First-principles data

Pb5CdS6 (space group P-3m1, No. 164) / SevenNet-l3i5 (machine-learned potential) / volume per atom: 26.0 Å3/atom
FeInF6 (space group R-3) / MACE-MPA-0 (machine-learned potential) (remark: not the ground state) / volume per atom: 15.6 Å3/atom
ZnGa2GeN4 (space group I-42m, No. 121) / DFT-r2SCAN / volume per atom: 11.3 Å3/atom
TiRhZn (space group P4mm, No. 99) / r²SCAN+rVV10 / volume per atom: 14.3 Å3/atom
BaTiF6 (space group Fm-3m) / r²SCAN+rVV10+SOC / volume per atom: 22.1 Å3/atom
Na2AcLuTe4 (space group P2/m, No. 10) / MN15 / volume per atom: 33.4 Å3/atom
In3Ga2P5 (space group I-4m2) / PET-OMAD-S (machine-learned potential) / volume per atom: 23.2 Å3/atom
Ta2PdRh3Al2 (space group I4mm, No. 107) / DFT-PBEsol / volume per atom: 14.4 Å3/atom
AgZn4 (space group C2/m, No. 12) / DFT-HSE06 / volume per atom: 15.5 Å3/atom
ZrTi2GeO8 (space group Pmmm) / rigid-ion Morse (force field) / volume per atom: 10.8 Å3/atom
Ga3Al2BN6 (space group P3m1, No. 156) / HISS / volume per atom: 10.0 Å3/atom
Cs2SnPbSb2 (space group Pm, No. 6) / DFT-PBEsol / volume per atom: 40.7 Å3/atom
rock-salt tin telluride, uniaxial [110] strain of +2% / DFT-PBEsol / volume per atom: 31.1 Å3/atom; vs expt.: unstrained SnTe (Fm-3m): volume 31.55 Å³/atom (diffraction)
BiTeF (space group P63mc) / r²SCAN+D3(BJ)-ATM / volume per atom: 27.1 Å3/atom
PrYO2 (space group R-3m, No. 166) / DFT-HSE06 / volume per atom: 19.9 Å3/atom
Ra2Fe4AsP3 (space group Amm2, No. 38) / DFT (LDA) / volume per atom: 17.9 Å3/atom